Task: estimate the DFT (r2SCAN) result for the zirconium platinum carbide Zr3Pt2C2 in R-3m, No. 166.
Answer: bulk modulus 187 GPa

Q: What does DFT (r2SCAN) give for the point defect H(i) in titanium cobalt antimonide (TiCoSb) in Pnma, No. 62?
A: The binding energy of one added H atom is -0.61 eV, the volume that one added H atom takes up is 2.3 Å³ and the change of the cell's net moment with one H atom added is 0.25 μB.

Task: estimate the r2SCAN+rVV10 result for the strontium manganese germanide SrMnGe in P4/nmm, No. 129.
Answer: largest atomic moment 3.95 μB, magnetisation 0.60 T, size of the spin polarisation at Fermi level 36 % and lead of parallel spins over the best other order 10.7 meV per magnetic atom
In experiments on SrMnGe (P4/nmm), the ordered moment is 3.29 μB (for Mn, at a low temperature, by neutron diffraction).

Task: estimate the a Pourbaix diagram (r2SCAN, with tabulated energies of ions and oxides) result for the Ca-Mg-Cu compound Ca6MgCu22 in Fm-3m, No. 225 (pH: 7).
Answer: driving force to decompose in water at pH 7 and 0.4 V 1.33 eV per atom, share of its atoms other than O and H that dissolve or leave as gas at pH 7 and 0.4 V 24 % and volume of the solids with oxygen that it turns into at pH 7 and 0.4 V, over its own 0.0

Task: estimate the r2SCAN+U+rVV10 result for nickel(II) nitrate (Ni(NO3)2) in P-1, No. 2.
Answer: calculated band gap 3.03 eV

Q: What does r2SCAN+rVV10 give for Na5 Sb1 Se8 W1 in C2, No. 5?
A: The calculated band gap is 1.45 eV.

Task: estimate the DFT (r2SCAN) result for the sodium copper molybdenum oxide Na3CuMo2O8 in C2/m, No. 12.
Answer: density 4.08 g/cm³ and cohesive energy 4.94 eV/atom

Q: What does DFT (r2SCAN) give for LiRh3Ga2 in P-3m1?
A: The volume is 13.0 Å³/atom.

Task: estimate the r2SCAN+rVV10 result for Br1 Gd1 S1 in Pmmn, No. 59.
Answer: largest atomic moment 6.96 μB, magnetisation 0.00 T and lead of parallel spins over the best other order -4 meV per magnetic atom

Q: What does DFT (r2SCAN) give for the (111) surface of cobalt aluminum boride Co2AlB2 in Cmmm, No. 65?
A: The surface energy is 1.63 J/m2.

Task: estimate the r2SCAN, against HSE06's band edges result for the point defect F(i) in Ge2 O6 Si1 in P42/mnm, No. 136.
Answer: defect's donor level, below the conduction-band bottom 3.75 eV, defect's acceptor level, above the valence-band top 1.82 eV and defect's deepest level, from the nearer band edge 1.82 eV

Q: What does r2SCAN+rVV10 give for the (511) Mo4 Se8 Si1 surface in F-43m, No. 216?
A: The surface energy is 0.71 J/m2.

Task: estimate the DFT (r2SCAN) result for Cu5Re2O10 in P-1.
Answer: volume 15.5 Å³/atom

Task: estimate the DFT (r2SCAN) result for PdAu9Ta12N10 in Pmm2.
Answer: volume 13.2 Å³/atom

Task: estimate the an optimally tuned hybrid (PBE-based, with a spin-orbit correction) result for Cs4 Mg1 O8 Po1 Rb2 V2 in P-3m1, No. 164.
Answer: calculated excess of the least direct gap over the band gap, by the optimally tuned hybrid 0.10 eV

Q: What does r2SCAN+U+rVV10 give for Co2TiO3(TeO3) in P-3?
A: The calculated band gap is 2.52 eV.

Task: estimate the DFT (r2SCAN) result for the Ta-Ru-Rh-Pt compound Ta4Ru2Rh7Pt7 in P4/mmm, No. 123.
Answer: bulk modulus 287 GPa

Task: estimate the r2SCAN+rVV10 result for As2 Bi1 O6 P1 in P-1, No. 2.
Answer: energy of formation -1.45 eV/atom

Q: What does hybrid DFT (HSE06) give for the rubidium copper bromide RbCu2Br3 in Pnma, No. 62?
A: The calculated least direct gap is 3.42 eV.

Q: What does r2SCAN+U ΔSCF, scaled to measurement give for Al1 B1 Ca1 O4 in Ccc2, No. 37?
A: The estimated energy of Ce³⁺'s lowest 4f-5d absorption is 3.74 eV.

Task: estimate the DFT (r2SCAN) result for the Fe-Ni-Pt compound FeNiPt2 in P4/mmm, No. 123.
Answer: largest atomic moment 3.48 μB, magnetisation 1.11 T and size of the spin polarisation at Fermi level 52 %

Task: estimate the DFT (r2SCAN) result for ordered PbZr0.2Ti0.8O3 in Cmm2, No. 35.
Answer: electronic permittivity by r2SCAN 5.92

Task: estimate the DFT (r2SCAN) result for ordered Ba0.5Sr0.5Sc4Os3Sb in P4mm, No. 99.
Answer: volume 21.7 Å³/atom

Task: estimate the DFT (r2SCAN) result for WOsSi in F-43m.
Answer: density 13.42 g/cm³, cohesive energy 7.10 eV/atom and states at Fermi level 0.069 per eV per atom